First-principles data

[B3LYP] SrCaTi2O6 (I-42m), +4.5% shear, axes [100] and [001]: computed energy gap = 4.14 eV
[HSE06@PBE] HfZrSe4 (P21/m): computed energy gap = 1.27 eV
[optB88-vdW] InAuO (Pma2): computed energy gap = 0.00 eV
[r²SCAN+rVV10] VHI (P63/mmc), at a pressure of 6 GPa: computed energy gap = 0.00 eV
[HSE06@PBE] beta-silicon(IV) bromide, biaxially strained by +0.5% in the (100) plane: computed energy gap = 5.34 eV
[GGA-PBEsol] V3BiSb (R-3m), -0.5% biaxial strain in the (0001) plane: computed energy gap = 0.00 eV
[GGA-PBEsol] TiNbN2 (P2/m), +1.6% biaxial strain in the (001) plane: computed energy gap = 0.00 eV
[GGA-PBEsol] W2NbMoGe2Si6 (Pm), +2% biaxial strain in the (001) plane, other dimensions held: computed energy gap = 0.00 eV
[GGA-PBE] CsPt2Se3 (R-3m): computed energy gap = 1.00 eV
[PBE+rVV10L] thortveitite-type cadmium diarsenate: computed energy gap = 1.78 eV
[AM05] Mg2Ge2N3Cl3 (R3), +3.6% biaxial strain in the (10-10) plane: computed energy gap = 1.70 eV
[GW (G₀W₀@PBE)] alpha-aluminum trihydride: computed energy gap = 4.26 eV [experiment: optical gap 3.72 eV (powder, UV-vis diffuse reflectance absorption edge)]
[vdW-DF-cx] Pb2Si6CGe7 (P3m1), at 1 GPa: computed energy gap = 0.00 eV
[LDA (VWN)] Hg2SeTe (R3m): computed energy gap = 0.00 eV
[B3LYP] Mg3HgSTe3 (Pmm2): computed energy gap = 2.32 eV
[rVV10] MoCrSe6 (Pm), at a pressure of 4.5 GPa: computed energy gap = 0.00 eV
[rev-vdW-DF2] CdGeSb2Se5 (P3m1), biaxially strained by +0.5% in the (0001) plane: computed energy gap = 0.20 eV
[HSE06@PBE] diamond (carbon): computed energy gap = 5.23 eV [experiment: band gap 5.6 eV (diamond, 300 K)]
[rev-vdW-DF2] GeGaSbTe4 (R3m): computed energy gap = 0.00 eV
[GGA-PBE] ScInAl2O6 (R3), in the unit cell of ScGaAl2O6: computed energy gap = 3.81 eV
[HSE06@PBE] anatase hafnium(IV) oxide, +3.6% shear, axes [110] and [001]: computed energy gap = 6.32 eV [experiment: unstrained HfO2 (monoclinic, P21/c): band gap 5.7 eV]
[HSE03] ZrCl4 (P2/c): computed energy gap = 4.58 eV
[r²SCAN] SnSSe, two-dimensional (2D) nanosheet: computed energy gap = 1.28 eV
[HSE06@PBE] open-framework elemental silicon (Si24): computed energy gap = 1.08 eV [experiment: band gap 1.35 eV (Si24, quasi-direct)]
[PBE+D3(BJ)] rhombohedral SbI3 (R-3), at 2 GPa: computed energy gap = 1.86 eV [experiment: SbI3 (R-3) at ambient pressure: band gap 2.3 eV]
[HSE] titanium(IV) oxide (TiO2) (Pnma): computed energy gap = 4.78 eV [experiment: TiO2 (phase not stated): band gap 3.03 eV (0 K)]
[HSE06@PBE] Sn2PtS5Se (Cm), biaxially strained by +1% in the (100) plane: computed energy gap = 1.46 eV
[LAK] YPb2BiO6 (Fm-3m): computed energy gap = 2.48 eV
[PBE+D3(BJ)] TiSn2Te6 (P-3m1): computed energy gap = 0.00 eV
[HSE06@PBE] K2LiBiCl6 (P4/mmm): computed energy gap = 2.17 eV
[GGA-PBEsol] VMnZn6 (P4/mmm) (remark: doubtful): computed energy gap = 0.00 eV
[MS2] TiTaSnTe6 (P3m1), at a pressure of 4 GPa: computed energy gap = 0.00 eV